MACE-MPA-0 (machine-learned potential) gives Sc2ZrAs2SeS [Pmmm] (1 + 1 superlattice) a ΔEf of -1.27 eV per atom.

DFT-PBE gives SiGeTeS3 [P2] (2 + 2 superlattice) a mass density of 3.256 g/cm3, an avg. NN distance rNN of 2.248 Å, a lattice parameter a of 6.188 Å, a lattice parameter b of 5.803 Å, a unit-cell parameter c of 9.251 Å and a β (conventional cell) of 95.02 degrees.

DFT-PBEsol gives SrGa2 [I41/amd] a ΔEf of -0.49 eV per atom.

PBE+D3(BJ) gives a sheet of ZrSeTe a ΔEf of -0.98 eV per atom.

HSEsol gives an atomically thin sheet of GeSb₂STe₃ (two layers, turned 180°, Te over Te) (remark: doubtful: the step to a band edge, which was taken from another method's bands, may not hold here) a work function φ of 4.35 eV.

PBE+D3(BJ) gives an atomically thin sheet of ordered AlSe₀.₅S₀.₅ (two layers, parallel, Se over Al) an interlayer binding energy of the bilayer of 0.272 J/m².

DFT-PBEsol predicts that SnPbCSi [Pm, #6] (2 + 2 superlattice) has a volume of 22.4 Å3/atom.

r2SCAN+rVV10 gives PdRh [P4/mmm, #123] (1 + 1 superlattice) a density of states within about 0.4 eV of the Fermi energy of 1.587 states/eV per atom, an orientationally averaged unscreened plasma frequency of 7.901 eV, a basal-plane Drude plasma energy ħω_p of 7.904 eV, a free-carrier plasma energy in the c direction of 7.895 eV, a direction-averaged ρλ of 4.122 10⁻¹⁶ Ω m² and a bulk resistivity × MFP, basal plane of 4.262 10⁻¹⁶ Ω m².

DFT-PBEsol predicts that SnPtS₂SeTe [Pm, #6] (2 + 2 superlattice) has a mass density of 6.962 g/cm3, an avg. NN distance rNN of 2.525 Å, a lattice parameter a of 5.723 Å, a lattice parameter b of 3.765 Å, a unit-cell parameter c of 12.94 Å and a β (conventional cell) of 90.42 degrees.

DFT-PBEsol gives GaNiZn₂Sb₂ [P-4m2, #115] (2 + 2 superlattice) a volume of 19.5 Å3/atom.

DFT-PBEsol predicts that Y₂TaNbO₈ [P2, #3] (1 + 1 superlattice) (remark: doubtful) has an effective mass of electrons of 3.01 m₀.

DFT-r2SCAN gives Zr₂MoWGe₄Si₄ [Pmm2, #25] (1 + 1 superlattice) a density of states within about 0.4 eV of the Fermi energy of 0.350 states/eV per atom.

PET-OMAD-S (machine-learned potential) gives orthorhombic palladium monogermanide a volume of 15.8 Å3/atom. In the lab, it shows a volume of 15.75 Å³/atom (diffraction).

PET-MAD-S 1.6+D3(BJ) (machine-learned potential) gives Sc₄AlGaN₆ [Pmmm, #47] (1 + 1 superlattice) a bulk modulus K of 212 GPa.

HSE06@PBE predicts that an atomically thin sheet of BiSbSTe₂ (two layers, turned 180°, Te over Te) has a calculated direct gap Eg,dir of 1.196 eV.

PET-MAD-S 1.6 (machine-learned potential) predicts that In₂Al₂As₃Sb [C2, #5] has a ΔEf of -0.42 eV per atom.

DFT-PBE gives HfTiWMoSi4 [Pmm2] (1 + 1 superlattice) a volume of 15.5 Å3/atom.

PET-OMAD-S (machine-learned potential) predicts that Ti₂NbVSi₃Pd [Pmm2, #25] (1 + 1 superlattice) (remark: doubtful: it relaxed to a cell whose proportions differ from the given one's by over 8%) has a Debye temperature ΘD from the average sound velocity of 422.0 K.

PBE+D3(BJ) predicts that an atomically thin sheet of SiTe₂ (silicon ditelluride) has a density of states within about 0.2 eV of the Fermi energy of 0.444 states/eV per atom.

DFT-PBEsol predicts that Cd4S2TeSe [Pm] (2 + 2 superlattice) has a calculated band gap of 0.15 eV.

PBE+D3(BJ) predicts that ordered MoSe₁.₅Te₀.₅ [P3m1, #156] has a mass density of 7.416 g/cm3, an avg. NN distance rNN of 2.562 Å, a lattice parameter a of 3.331 Å, a unit-cell parameter c of 12.96 Å and an average distance between Mo and its 6 nearest neighbours of 2.577 Å.

DFT (LDA) gives TaWSi2C4 [P2221] (2 + 2 superlattice) (remark: doubtful: it includes the strain energy of another functional's geometry) a ΔEf of 0.30 eV per atom.

DFT-PBE gives Pb2Sn2S2TeSe [Pm] (2 + 2 superlattice) a volume of 29.1 Å3/atom.

DFT-PBE predicts that LiScSeS [P-6m2, #187] (3 + 3 superlattice) (remark: doubtful: differences from other cells or methods may come from unequal k-meshes, smearings or other settings) has an effective mass of electrons of 1.07 m₀.

DFT (LDA) gives an atomically thin sheet of NiBr₂ (nickel(II) bromide) (two layers, turned 180°, Br over Br) an ionization potential (IP) of 6.03 eV.

DFT-PBEsol predicts that OsAsP [P2₁2₁2, #18] (2 + 2 superlattice) has a mass density of 10.40 g/cm3, an avg. NN distance rNN of 2.367 Å, a lattice parameter a of 5.259 Å, a lattice parameter b of 6.051 Å, a unit-cell parameter c of 5.942 Å and an average distance between P and its 4 nearest neighbours of 2.385 Å.

PET-MAD-S 1.6 (machine-learned potential) gives SnPbSi4Ge6 [Pmm2] (2 + 2 superlattice) a ΔEf of 0.08 eV per atom.

r2SCAN+D3(BJ) gives HfZrNb₂Se₈ [P2/m, #10] a density of states within about 0.4 eV of the Fermi energy of 0.435 states/eV per atom.

DFT-PBEsol predicts that Ga₃AlN₂P₂ [Cm, #8] has a density of states within about 0.4 eV of the Fermi energy of 0.061 states/eV per atom.

r2SCAN+rVV10 gives an atomically thin sheet of Si (silicon) (two layers, parallel, Si over a hollow) a work function φ of 5.06 eV.

PBE+D3(BJ) predicts that a sheet of MgCl2 (two layers, parallel, Cl over Mg) has an electron affinity of 2.29 eV.

DFT-r2SCAN predicts that Nb2Re [Fmmm] has a ΔEf of -0.18 eV per atom.